formula  space group  case  method  remark  result  expt.
ZrAuAl  F-43m  -  DFT-PBEsol  -  mean electron effective mass 0.29 electron masses  -
RhPt2Zn  Cmmm  -4.5% biaxial strain in the (001) plane  OFR2  -  volume 13.7 Å³ per atom  -
Ga4 Hf1 Sc3 Ta4  I4mm  [100] axis strained uniaxially by -3%  DFT-r2SCAN  -  calculated band gap 0.00 eV  -
Cu1 Ni3  R-3m  -  DFT-HSE06  -  density of states within about 0.4 eV of the Fermi level 0.240 states/eV per atom; spin polarisation near the Fermi level -6.52 %; largest spin moment on one atom 1.070 μB  -
Ca3 O4 Ta1  P2/c  -  DFT-r2SCAN  -  mean distance from the Ta site to its 6 nearest neighbours 2.282 Å  -
H1 I2 Nd1  P6_3/mmc  +2.25% [11-20]/[0001] shear strain  rVV10  -  mean distance to the nearest neighbour 2.817 Å  -
BiSbSe2Te  P21/m  at 3 GPa  vdW-DF-cx  -  volume 27.4 Å³ per atom  -
Ag3 As11  Cm  -  DFT-PBEsol  -  calculated band gap 0.25 eV  -
Ca1 Cd2 Se4 Zn1  R3m  external pressure of 4 GPa  DFT-PBEsol  -  volume 26.1 Å³ per atom  -
Cd2 Se1 Te2 Zn1  I-4m2  -  DFT-r2SCAN  without LO-TO splitting  highest zone-center phonon frequency 185 cm⁻¹  -
Ir1 V8  I4/mmm  -  HSEsol  -  volume 12.7 Å³ per atom  -
SnSiO4  Cmmm  at 10 GPa  DFT-HSE06  -  volume 9.5 Å³ per atom  -
ScPd6Sb  P4/mmm  -  DFT-HSE06  doubtful: it includes the strain energy of another functional's geometry  formation energy -0.81 eV per atom  -
Be1 S4 Zn3  P-43m  [001] axis strained uniaxially by +1.6%  PET-OMat-S (machine-learned potential)  -  energy relative to the unstrained cell 1.122 meV/atom; uniaxial stress, positive in tension 1.178 GPa  -
Mo3 Ta1  P4/mmm  -  DFT-PBEsol  -  volume 15.9 Å³ per atom  -
LaYIn2S6  Pmn21  -  DFT-r2SCAN  doubtful: the cell and its end members may not have kept one structure  energy of mixing from YInS3 and LaInS3 in the Pnma structure 2.032 meV/atom  -
Cd3STe2  C2  -  DFT-r2SCAN  -  formation energy -0.52 eV per atom  -
Ba2 Pd1 Sr2  P4/mmm  -  DFT-PBEsol  -  lowest optical phonon at the zone centre (negative if imaginary) 36.18 cm⁻¹; resistivity from phonons at 300 K (in the basal plane) 32.73 μΩ cm; resistivity from phonons at 300 K (along c) 51.74 μΩ cm; electron-phonon coupling constant λ 0.198; electrons' mean free path at 300 K 9.684 nm  -
As1 B2 Sb1  R3m  -  DFT-PBEsol  -  volume 15.7 Å³ per atom  -
Ge3 Ir2 Ti3  P-62m  -  DFT-HSE06  doubtful: it includes the strain energy of another functional's geometry  formation energy -0.73 eV per atom  -
Cd2 S5 Se1 Zn4  P1  -  DFT-HSE06  -  calculated smallest direct gap 2.646 eV  -
zircon-type lanthanum vanadate  -  [001] axis strained uniaxially by +1%  SCAN0  -  calculated band gap 5.53 eV  unstrained LaVO4 (monoclinic monazite, P21/c): band gap = 3.5 eV (powder)
NbCoMo4  Cmmm  on the lattice of NbWMo4  r2SCAN+rVV10  -  net magnetic moment 0.40 μB per atom  -
Ag2 Ge1 Te4 Zn1  I-4  -  DFT-HSE06  -  volume 30.8 Å³ per atom  -